Calculated properties

Q: What does hybrid DFT (HSE06) give for YSnN2 in R-3m (remark: without LO-TO splitting)?
A: The highest phonon wavenumber at q = 0 (without LO–TO splitting) is 445 cm^-1.

Q: What does DFT-PBEsol give for ScInN2 in Pmmn?
A: The reciprocal of the direction-averaged inverse hole effective mass is 0.566 m_e, the Hill shear modulus is 114.2 GPa, the Hill-averaged Young's modulus is 286.4 GPa, the Voigt-Reuss-Hill Poisson ratio ν$_{VRH}$ is 0.254 and the polycrystalline longitudinal elastic wave velocity v$_l$ is 7.252 km/s.

Task: estimate the DFT (r2SCAN) result for tetragonal ordered Cd$_{0.25}$Hg$_{0.75}$Se in I$\bar{4}$2m.
Answer: volume 29.4 Å³/atom

Task: estimate the DFT-PBEsol result for Mg2Zn2STe3 in Pmm2 (+2% uniaxial strain along [100]) (remark: doubtful).
Answer: ε(0) 10.1

Q: What does HSE12 give for orthorhombic PbSiO$_4$ in P222$_1$?
A: The volume is 18.4 Å³/atom.

Q: What does DFT-PBEsol give for tetragonal In$_2$AgCuSe$_4$ in I$\bar{4}$?
A: The volume is 25.6 Å³/atom.

Task: estimate the DFT-PBEsol result for monoclinic Zr$_3$WSi$_3$Ge in Pm.
Answer: volume 16.6 Å³/atom

Q: What does vdW-DF2 give for cubic GaCoFeTi in F$\bar{4}$3m (on the lattice of TiFeCoAl)?
A: The DOS near E$_F$ (about ±0.2 eV) is 0.229 states/eV per atom, the Fermi-surface average of v$_F$ is 2.035 10⁵ m/s and the maximum spin magnetic moment on a single atom is 0.000 Bohr magnetons.

Q: What does DFT (LDA) give for Ni5SbTe2 in I4/mmm?
A: The volume is 16.2 Å³/atom.

Q: What does DFT-PBEsol give for Y6BiO12 in R-3 (-1.6% uniaxial strain along [0001])?
A: The volume is 13.6 Å³/atom.

Q: What does AK13 give for rhombohedral AlCdSbS in R3m?
A: The reciprocal of the direction-averaged inverse hole effective mass is 0.306 m_e.

Q: What does N12 give for rhombohedral ordered Cd$_{0.4}$Hg$_{0.6}$Te in R3m (-3% biaxial strain in the (0001) plane)?
A: The calculated electronic band gap is 0.00 eV.

Task: estimate the DFT-PBEsol result for tetragonal Ag$_2$MgSiS$_4$ in I$\bar{4}$2m.
Answer: average electron effective mass 0.22 m_e

Q: What does DFT-PBEsol give for orthorhombic Ag$_5$ZnHf$_6$ in Cmm2?
A: The DOS near E$_F$ (about ±0.4 eV) is 0.487 states/eV per atom, the Hill shear modulus is 52.22 GPa, the Hill-averaged Young's modulus is 138.2 GPa, the Voigt-Reuss-Hill Poisson ratio ν$_{VRH}$ is 0.323, the polycrystalline longitudinal elastic wave velocity v$_l$ is 4.010 km/s and the polycrystalline shear wave velocity is 2.050 km/s.

Q: What does DFT-PBEsol give for orthorhombic Cd$_2$PbSe$_3$ in Imm2?
A: The ΔH$_f$ is -0.45 eV per atom.

Task: estimate the SG4 result for trigonal BiSnIn$_2$Pd in P3m1.
Answer: calculated electronic band gap 0.00 eV

Q: What does DFT-PBEsol give for hexagonal PtTiGe in P$\bar{6}$m2?
A: The frequency of the lowest Γ-point optical mode (negative values denote imaginary frequencies) is 92.92 cm^-1, the phonon-limited basal-plane resistivity at 300 K is 44.04 uOhm cm, the phonon-limited resistivity along the c axis at 300 K is 25.78 uOhm cm, the EPC constant λ is 0.233 and the electronic mean free path ℓ at 300 K is 7.298 nm.
Experimentally, PtTiGe (Pnma) has a resistivity of 1085 μΩ cm (polycrystal, 300 K, four-probe).

Q: What does DFT (LDA) give for LiSiNO in Pmmn (remark: doubtful)?
A: The reciprocal of the direction-averaged inverse hole effective mass is 0.720 m_e.

Q: What does HISS+SOC give for orthorhombic LiLaSrSSe$_2$ in Cmcm?
A: The volume is 25.9 Å³/atom.

Task: estimate the TM result for InSiP in R3m.
Answer: reciprocal of the direction-averaged inverse hole effective mass 0.235 m_e

Task: estimate the DFT (r2SCAN) result for rhombohedral CuGePSe in R3m (on the lattice of CuGePS).
Answer: average nearest-neighbour interatomic distance 2.224 Å and average distance from the Se site to its 4 nearest neighbors 2.301 Å

Q: What does hybrid DFT (HSE06) give for trigonal SnNbS$_2$Se$_2$ in P$\bar{3}$m1?
A: The calculated electronic band gap is 0.00 eV.

Q: What does DFT (r2SCAN) give for trigonal Cu$_2$ZnBaP$_2$ in P$\bar{3}$m1?
A: The DOS near E$_F$ (about ±0.2 eV) is 0.071 states/eV per atom.

Task: estimate the rMS-RPBEl result for tetragonal ZnLa$_3$ in P4/mmm.
Answer: calculated electronic band gap 0.00 eV